LaY₂Ni₄Zn₂ [C2/m, No. 12]
functional: r²SCAN
volume: 18.1 Å³ per atom

KLiScCl5 [C2/c]
functional: r2SCAN+rVV10
volume: 25.8 Å³ per atom

CdIn₂Po₄ [I4̄, No. 82]
functional: r2SCAN+rVV10
volume: 37.8 Å³ per atom

Al₂SiO₅ [Pm, No. 6]
functional: r²SCAN
volume: 10.8 Å³ per atom
lab value: Al2SiO5 (P-1): volume 9.19 Å³/atom (diffraction)

Ni₁₅AlSn₄ [P4/mmm, No. 123]
functional: r²SCAN
volume: 12.2 Å³ per atom

CdI₂Cl₈ [C2/c, No. 15]
functional: r2SCAN+rVV10
volume: 29.4 Å³ per atom

ZrSnSi2O7 [C2]
functional: r²SCAN
volume: 12.8 Å³ per atom

Mg₃Zr₁₂Zn [P4/mmm, No. 123]
functional: r²SCAN
volume: 22.0 Å³ per atom